First-principles data

intermetallic MnCo3 in Pm-3m was studied in DFT-LDA, where its net spin moment equals 0.00 μB/atom. In experiments on Co0.75Mn0.25 (alloy, Fm-3m), the saturation moment per atom is 0.5 μB (magnetisation).
Within GFN1-xTB (tight binding), tetragonal silver mercury iodide ((001)-plane biaxial strain: -1.2%) is found to have a mean atomic volume of 36.8 A^3/atom. Measurements on unstrained Ag2HgI4 (I-4) find a volume of 36.01 Å³/atom (diffraction).
GeSi2O6 in C2 ((100)-plane biaxial strain: +1.6%) was studied in GLLB-SC, where its me* equals 0.58 m_e.
Within r2SCAN meta-GGA, Ag2V9O19 in C2/m is found to have a net spin moment of 0.30 μB/atom.
Within DFT-LDA, In5AlN5P in P3m1 is found to have a mean atomic volume of 15.5 A^3/atom.
ordered Hg0.5Zn0.5S in P3m1 was studied in optB88-vdW, where its formation energy per atom equals -0.75 eV atom⁻¹.
Within DFT (PBE), Al7InN4P4 in Cm ((010)-plane biaxial strain: +1%) is found to have a first-shell P bond distance (max.) of 2.441 Å and a (010) out-of-plane strain of -0.608 %.
ordered Cd0.5Zn0.5S in R3m was studied in DFT (PBE), where its calculated energy band gap equals 1.27 eV.